First-principles data

TaMoCSi (R3m, #160) by r²SCAN -> energy of formation -0.21 eV per atom
KMn3NbO9 (Pmn21, #31) by r²SCAN -> computed gap between filled and empty bands at the mesh's k-points, which can be wider than the band gap (0 if under 0.1 eV) 0.00 eV
Ba2Ag2CTe (P-6m2, #187) by r²SCAN+rVV10 (remark: doubtful: the gap is so narrow that the bands may be crossed or inverted) -> computed smallest direct gap 0.128 eV
Al4P2AsSb (P-42m) by GW (G0W0@PBE) -> computed smallest direct gap 1.131 eV
α-Ti3C2Si by LDA -> volume 11.6 Å³ per atom [experiment: volume = 12.06 Å³/atom (diffraction)]
FePb2TaO6 (Fm-3m, #225), biaxially strained by +2% in the (111) plane by PBE (remark: doubtful) -> largest spin moment on one atom 3.994 μB [experiment: unstrained FePb2TaO6 (alloy, R3m): ordered moment = 3.08 μB (for Fe, 10 K, neutron powder diffraction)]
CdHfO3 (R3c, #161), lattice fixed to that of ZnHfO3 by PBEsol (remark: without LO-TO splitting) -> top optical phonon 884 cm⁻¹
BiNbTe4 (P21/m, #11), at 2 GPa by r²SCAN+D3(BJ) -> longest distance from Te to its first shell of neighbours 3.683 Å, change in volume -5.131 %
TiVO4 (Cmmm, #65) by PBEsol -> density of states within about 0.2 eV of the Fermi level 0.483 states/eV per atom, spin polarisation near the Fermi level 98.91 %, largest spin moment on one atom 0.759 μB
GeSi7 (R3, #146) by PET-OMat-S (machine-learned potential) -> energy of formation 0.16 eV per atom
Li3AsO4 (Pmn21) by SCAN -> mean electron mass 0.60 electron masses
Ti2TaNi2PdGe3 (Amm2), -1.5% biaxial strain in the (001) plane by PBE (remark: doubtful: the average over energy may be far from the value at the Fermi level itself, and can even change the other way) -> density of states within about 0.2 eV of the Fermi level 0.524 states/eV per atom
alpha-Ti by LDA -> volume 16.1 Å³ per atom [experiment: volume = 17.66 Å³/atom (diffraction)]
In2Ga2SSe3 (P3m1, #156), biaxially strained by -2% in the (0001) plane by SCAN -> mean electron mass 0.16 electron masses
HfZr3S8 (Pmm2, #25) by PBEsol -> energy of formation -1.39 eV per atom
Ta3W3N4 (P4mm, #99) by r²SCAN+rVV10 -> computed band gap 0.00 eV